Simulation summary

| crystal | symmetry | case | lab value | theory | remark | result |
|---|---|---|---|---|---|---|
| Hf2BiKO6 | Amm2 | - | - | revPBE | - | formation energy from the elements -2.6 eV per atom |
| HgMgTe2 | R3m | - | - | SevenNet-l3i5 (machine-learned potential) | - | lowest q = 0 optical phonon frequency ν_opt (minus sign if imaginary) 28.08 cm^-1 |
| Al2PAs | P213 | - | - | PBE | - | calculated minimum direct band gap 0.696 eV |
| Mo2W2TaC5 | P3m1 | - | - | r²SCAN+SOC | - | density of electronic states g(E) within roughly 0.4 eV on either side of the Fermi level 0.273 states/eV per atom |
| Ge3Sn3N8 | R-3m | - | - | PBEsol | - | D_calc 7.008 g/cm³; avg. NN distance r_NN 1.979 angstrom; a-axis lattice constant 6.130 angstrom; unit-cell edge length c 14.99 angstrom; avg. NN distance at the Sn site (6 neighbors) 2.157 angstrom |
| MoHfTe4 | P-6m2 | - | - | PBE | - | density of electronic states g(E) within roughly 0.2 eV on either side of the Fermi level 0.297 states/eV per atom |
| AgCo | Pm-3m | - | - | PBEsol | - | total magnetic moment per atom 0.9 μB per atom |
| V3WO8 | Cmmm | - | - | PBEsol | - | volume 10 Å³/atom |
| MoTaN2 | P63/mmc | - | - | PBE | - | formation energy from the elements -0.6 eV per atom |
| Ir2GeSi2 | I4/mmm | +0.75% biaxial strain in the (001) plane | - | r2SCAN | - | volume 16 Å³/atom |
| Sr2HfNbO6 | P4/mmm | - | - | MACE-MPA-0 (machine-learned potential) | - | isotropic shear modulus μ (Hill approximation) 82.76 GPa; VRH-averaged elastic modulus E 212.2 GPa; single-crystal elastic constant C11 330.8 GPa; single-crystal elastic constant C12 74.92 GPa; single-crystal elastic constant C13 82.31 GPa; single-crystal elastic constant C33 318.2 GPa |
| AlScO3 | R3c | -1% uniaxial strain along [1-100] | - | rigid-ion Morse (force field) | - | E(ε) − E(0) 1.009 meV/atom; uniaxial stress (+ tensile, − compressive) -3.183 GPa |
| TiHfPb2O6 | P4mm | - | - | PBE | - | static relative permittivity 107 |
| TaNbW2C2N2 | Pmm2 | +4.5% biaxial strain in the (001) plane | - | r2SCAN | - | volume 11 Å³/atom |
| NiAs-type VS | - | - | - | r2SCAN | - | density of electronic states g(E) within roughly 0.2 eV on either side of the Fermi level 0.742 states/eV per atom; mean Fermi velocity ⟨v_F⟩ 3.461 10⁵ m/s |
| H2TaNbO6 | R-3 | - | - | mBJ | - | directional harmonic mean hole mass ⟨1/m_h*⟩⁻¹ 0.965 mₑ |
| rhombohedral TiBaO3 | R3m | -1.5% uniaxial strain along [0001] | unstrained TiBaO3 (R3m): volume 12.83 Å³/atom (diffraction) | RPBE | - | volume 14 Å³/atom |
| GaNaS2 | P-6m2 | - | - | LDA | - | volume 23 Å³/atom |
| LuScO3 | P3m1 | -3% uniaxial strain along [1-100] | - | HSE06 | - | calculated minimum direct band gap 5.818 eV |
| GeSi3 | R3m | - | - | HSE03 | - | calculated VBM–CBM gap 1.0 eV |
| BaPbTi2O6 | Fm-3m | - | - | PBEsol | doubtful: it includes the strain energy of another functional's geometry | formation energy from the elements -2.8 eV per atom |
| Ag5NiSn2 | Pmm2 | at 9 GPa | - | PET-MAD-S 1.6 (machine-learned potential) | - | volume 16 Å³/atom |
| ScSbSeTe2 | R3m | -3% biaxial strain in the (0001) plane, other dimensions held | - | PBE+D3(BJ) | - | avg. NN distance r_NN 2.821 angstrom; minimum first-shell distance around Se 2.735 angstrom; distance from selenium to the furthest atom in its first coordination sphere 3.085 angstrom |
| In8SeSTe6 | Cmm2 | at 3 GPa | - | PBEsol0 | doubtful: the step to a band edge, which was taken from another method's bands, may not hold here | calculated VBM–CBM gap 0.7 eV |